Computed values

PBE0@PBE gives trigonal AgAuBr2 (P3m1, no. 156) a calculated energy gap of 1.78 eV.
HSE06@PBE predicts that tetragonal CsReS4 (I41/amd, no. 141) has a calculated energy gap of 1.70 eV.
HSE06@PBE predicts that monoclinic HfZr2Se6 (C2/m, no. 12) (uniaxially strained by +2.4% along [100], zero transverse strain) has a calculated energy gap of 0.98 eV.
PBE+D3(BJ) predicts that hexagonal TaMoS4 (P-6m2, no. 187) (under biaxial strain of +1.5% in the (0001) plane) has a calculated energy gap of 0.00 eV.
PBE0@PBE gives orthorhombic ordered Ga0.5Al0.5P0.5As0.5 (Pmm2, no. 25) a calculated energy gap of 2.52 eV.
HSE06@PBE predicts that tetragonal barium indium niobate (P4/mmm, no. 123) (under biaxial strain of +1% in the (001) plane) has a calculated energy gap of 2.04 eV.
Measurements on unstrained LaScO3 (Pnma) find a band gap of 6.0 eV (onset of optical conductivity). DFT-PBEsol predicts that trigonal lanthanum scandate (P3m1, no. 156) (at the lattice parameters of GdScO3) has a calculated energy gap of 3.71 eV.
HSE06@PBE predicts that monoclinic Ge6SSe2Te3 (C2, no. 5) (under biaxial strain of -1% in the (001) plane) (remark: doubtful: the step to a band edge, which was taken from another method's bands, may not hold here) has a calculated energy gap of 0.47 eV.
HSE06@PBE predicts that tetragonal KMgP (P4/nmm, no. 129) (under biaxial strain of -4.5% in the (110) plane) has a calculated energy gap of 2.79 eV.
PBE0@PBE gives CaBiS2F (P4/nmm) (remark: doubtful: the k-points may have missed a band edge, or a crossing of bands) a calculated energy gap of 1.75 eV.
In the lab, AgCl (Fm-3m) shows a band gap of 3.2 eV (indirect). GW (G0W0@PBE) gives chlorargyrite (silver chloride) a calculated energy gap of 2.41 eV.
When LiBr (NaCl structure, Fm-3m) is measured, the band gap is 7.6 eV. HSE06@PBE predicts that wurtzite lithium bromide has a calculated energy gap of 6.07 eV.
DFT-HSE06 gives orthorhombic ordered Ga0.5Al0.5N (Pmn21, no. 31) a calculated energy gap of 4.41 eV.
When SnS1.25Se0.75 (alloy, P-3m1) is measured, the optical gap is 1.71 eV (300 K, piezoreflectance). HSE06@PBE predicts that Sn4S5Se3 (Cm) (Cm order with 33% unlike pairs) has a calculated energy gap of 1.26 eV.
HSE06@PBE predicts that tetragonal MgTaNbO6 (P-421m, no. 113) (under uniaxial strain of -0.8% in the [001] direction) has a calculated energy gap of 4.35 eV.
DFT-HSE06 predicts that GaSc3N4 (P-6m2) has a calculated energy gap of 2.30 eV.
PBE+D3(BJ) gives monoclinic GeSi2N4 (P21/m, no. 11) (uniaxially strained by +2% along [010], zero transverse strain) a calculated energy gap of 3.55 eV.
Experimentally, KCl (Fm-3m) has a band gap of 8.7 eV (rock salt, mostly low-temperature values). RPBE predicts that sylvite (potassium chloride) has a calculated energy gap of 5.09 eV.
DFT-PBE gives orthorhombic Si3CGe2 (Imm2, no. 44) (under uniaxial strain of -2% in the [010] direction) a calculated energy gap of 0.00 eV.
RPBE gives rhombohedral ordered Sc0.5Al0.5N (R-3m, no. 166) a calculated energy gap of 0.90 eV.
LAK gives hexagonal Ru2Ga3 (P63/mmc, no. 194) a calculated energy gap of 0.00 eV.
vdW-DF-C09 predicts that tetragonal TlRbH2 (P4/mmm, no. 123) (at the lattice parameters of CsRbH2) has a calculated energy gap of 0.76 eV.
DFT-PBE predicts that rhombohedral TiW2B6 (R-3m, no. 166) has a calculated energy gap of 0.00 eV.
DFT (LDA) predicts that monoclinic Hf5C2N3 (C2/m, no. 12) has a calculated energy gap of 0.00 eV.